Formula & Space group & Case & experiment & Functional & Remark & Result \\
\hline
IrSr$_{2}$Ge & R3m & - & - & r2SCAN & - & length of lattice vector a 4.289 angstrom; cell parameter along the c axis 24.92 angstrom \\
Zr$_{6}$C$_{2}$N & P$\bar{3}$1m & Ti substitutional on Zr ($\mathrm{Ti_{Zr}}$), 1 in 18 & - & r2SCAN & doubtful: the cells may differ in a second way, such as a distortion that only some of them made, so their differences needn't come from the stated change & length of lattice vector a 5.723 angstrom \\
AuMg$_{2}$BaSi & I4mm & In substitutional on Au ($\mathrm{In_{Au}}$), 1 in 5 & - & r2SCAN & - & length of lattice vector a 4.602 angstrom; cell parameter along the c axis 11.77 angstrom; average nearest-neighbor distance at the 5-coordinate dopant site 2.899 angstrom; lattice volume change on a per-atom basis 1.799 % \\
Rh3Ge2 & P-3m1 & - & - & r2SCAN & - & length of lattice vector a 4.071 angstrom; cell parameter along the c axis 5.221 angstrom \\
Ir$_{3}$VY$_{2}$ & R$\bar{3}$m & Mo substitutional on vanadium ($\mathrm{Mo_{V}}$), 1 in 4 & - & r2SCAN & - & length of lattice vector a 5.560 angstrom; cell parameter along the c axis 12.01 angstrom; average nearest-neighbor distance at the 6-coordinate dopant site 2.598 angstrom; lattice volume change on a per-atom basis 0.788 % \\
AuCuCs$_{2}$Cl$_{6}$ & I4/mmm & Se substitutional on Cl ($\mathrm{Se_{Cl}}$) (next to 1 Au), 1 in 18 & - & r2SCAN & - & length of lattice vector a 7.268 angstrom; cell parameter along the c axis 10.85 angstrom; average distance from the impurity site to its closest neighbour 2.476 angstrom; lattice volume change on a per-atom basis 1.106 % \\
CuPd$_{2}$Mg & P4/mmm & - & - & r2SCAN & - & length of lattice vector a 4.224 angstrom; cell parameter along the c axis 3.186 angstrom \\
Au$_{2}$Pd$_{9}$Zr & P4/mmm & Cu substitutional on Au ($\mathrm{Cu_{Au}}$), 1 in 4 & - & r2SCAN & - & length of lattice vector a 3.963 angstrom; cell parameter along the c axis 11.85 angstrom; average nearest-neighbor distance at the 12-coordinate dopant site 2.771 angstrom; lattice volume change on a per-atom basis -1.348 % \\
WTiSiC3 & P3m1 & - & - & r2SCAN & - & length of lattice vector a 3.178 angstrom; cell parameter along the c axis 8.299 angstrom \\
Ni$_{2}$HfSi$_{2}$ & I4/mmm & - & - & r2SCAN & - & length of lattice vector a 3.722 angstrom; cell parameter along the c axis 9.610 angstrom; crystal density 8.783 g/cc; average nearest-neighbour interatomic distance 2.370 angstrom; minimum distance between any two atoms 2.244 angstrom \\
rock-salt InSe & Fm-3m & - & - & r2SCAN & - & length of lattice vector a 5.861 angstrom \\
Co$_{8}$MoNbTa$_{2}$ & P3m1 & - & - & r2SCAN & - & length of lattice vector a 4.762 angstrom; cell parameter along the c axis 7.808 angstrom \\
InI2 & - & (001) film, about 11 Å thick & - & PBEsol & - & length of lattice vector a 8.310 angstrom; b 10.77 angstrom; average nearest-neighbour interatomic distance 2.834 angstrom; vertical distance between the top and bottom atoms 9.924 angstrom \\
RbLaSe2 & R-3m & - & a = 4.431, c = 23.71 Å (153 K, diffraction) & HSE06 & - & length of lattice vector a 4.459 angstrom; cell parameter along the c axis 23.90 angstrom; crystal density 4.629 g/cc; average nearest-neighbour interatomic distance 3.152 angstrom; minimum distance between any two atoms 3.036 angstrom \\
L12 CuPd$_{3}$ & - & - & - & r2SCAN & - & length of lattice vector a 3.837 angstrom; crystal density 11.25 g/cc; average nearest-neighbour interatomic distance 2.713 angstrom; minimum distance between any two atoms 2.713 angstrom \\
WNi7 & P-6m2 & - & - & r2SCAN & - & length of lattice vector a 5.007 angstrom; cell parameter along the c axis 4.064 angstrom \\